DFT results

With PBEsol+D3(BJ), we obtain for Ga2GeSe (I-42d) (at 4 GPa) a calculated electronic band gap of 0.83 eV.
Calculations on Sc3C2 (P-3m1) with optB88-vdW yield a calculated electronic band gap of 0.00 eV.
With B1WC, we obtain for S3Se3Sn2Zr (P3m1) a calculated electronic band gap of 1.34 eV.
With DFT-LDA, we obtain for ordered Sn0.25Si0.75 (P3m1) (uniaxial [0001] strain of -1%) a calculated electronic band gap of 0.00 eV.
With hybrid DFT (HSE06), we obtain for CuS3ScSn (P21/m) (in the unit cell of YCuSnS3) a calculated electronic band gap of 1.71 eV.
With TASK, we obtain for Cs2CaS2O8 (R-3m) a calculated electronic band gap of 8.13 eV.
Calculations on CuGe2InO6 (R3) with HISS (remark: doubtful) yield a calculated electronic band gap of 1.73 eV.
With DFT (PBEsol), we obtain for CsKTe (F-43m) a calculated electronic band gap of 1.92 eV.
Calculations on molybdenum diphosphide (C2/m) (in the unit cell of NbP2) with DFT (r2SCAN) yield a calculated electronic band gap of 0.00 eV. In experiments on unstrained MoP2 (orthorhombic Cmc21), the band gap is 0 eV (metallic, no gap).
With revM06, we obtain for AlBGaSb3 (Imm2) a calculated electronic band gap of 1.92 eV.
Calculations on Na3S2Se2V (Cmm2) with DD-RSH-CAM yield a calculated electronic band gap of 5.20 eV.
With hybrid DFT (HSE06), we obtain for Au2CuGa3Sn3Zr3 (P-1) ((010) biaxial strain, ε = -1%) a calculated electronic band gap of 0.00 eV.
Calculations on Li7O6Ta (R3) with GW (G₀W₀@PBE) yield a calculated electronic band gap of 6.67 eV.
Calculations on BaCu2GeS3Se (P1) ((100) biaxial strain, ε = +2%) with r2SCAN0 yield a calculated electronic band gap of 2.94 eV.
Calculations on ordered Mn2Ga0.5Al0.5 (Cmmm) ((001) biaxial strain, ε = -2.4%) with DFT (r2SCAN) yield a calculated electronic band gap of 0.00 eV.
Calculations on BaHN (I4mm) with OFR2 yield a calculated electronic band gap of 1.69 eV.
With DFT (PBEsol), we obtain for GeMgO8P2 (C2/m) a calculated electronic band gap of 3.42 eV.
Calculations on At2CsFr (P4/mmm) ((001) biaxial strain, ε = +0.8%) with hybrid DFT (HSE06) yield a calculated electronic band gap of 3.52 eV.
Calculations on In4N2PSb (P3m1) (-3% biaxial strain in the (0001) plane) with hybrid DFT (HSE06) yield a calculated electronic band gap of 0.00 eV.
With DFT (r2SCAN), we obtain for MgCd2Zn5Te8 (P3m1) a calculated electronic band gap of 1.48 eV.
With mBEEF, we obtain for AgAsY (P63/mmc) (remark: doubtful: it relaxed to a cell whose proportions differ from the given one's by over 8%) a calculated electronic band gap of 0.00 eV.
With HSE12+SOC, we obtain for Mo2Nb3 (I4/mmm) a calculated electronic band gap of 0.00 eV.
With WC, we obtain for CrRu2In (R-3m) (remark: not the ground state) a calculated electronic band gap of 0.00 eV.
Calculations on InMgPdTi (F-43m) (in the unit cell of MgScPdIn) with OFR2 yield a calculated electronic band gap of 0.00 eV.
Calculations on Al2MoTi2 (Amm2) with MS-PBEl yield a calculated electronic band gap of 0.00 eV.
Calculations on Pb3CdSe4 (C2/m) (-2.25% biaxial strain in the (010) plane, other dimensions held) with HSE12 (remark: doubtful: the k-points may have missed a band edge, or a crossing of bands) yield a calculated electronic band gap of 1.30 eV.
With DFT (r2SCAN), we obtain for wurtzite indium(III) antimonide (+1.5% shear, axes [0001] and [1-100]) (remark: doubtful: the gap is so narrow that the bands may be crossed or inverted) a calculated electronic band gap of 0.06 eV. Experiment gives unstrained InSb (sphalerite, F-43m) a band gap of 0.18 eV (at Γ).
Calculations on CaMnO6Si2 (R-3) (uniaxial [11-20] strain of -1%) with hybrid DFT (HSE06) yield a calculated electronic band gap of 3.40 eV.
With M05-2X, we obtain for ordered Cd0.5Mg0.5S0.25Se0.75 (P3m1) a calculated electronic band gap of 4.54 eV.
With DFT (PBEsol), we obtain for FeB-type manganese monoboride (Pnma) ((100) biaxial strain, ε = +2%) a calculated electronic band gap of 0.00 eV. In experiments on unstrained MnB (Pnma), the band gap is 0 eV (a metal, no gap).
With HISS+SOC, we obtain for BaPdSi3 (I4mm) a calculated electronic band gap of 0.00 eV.
With AK13, we obtain for GeHfO7SiSn (P1) (uniaxial [001] strain of -3.6%, laterally clamped) a calculated electronic band gap of 3.95 eV.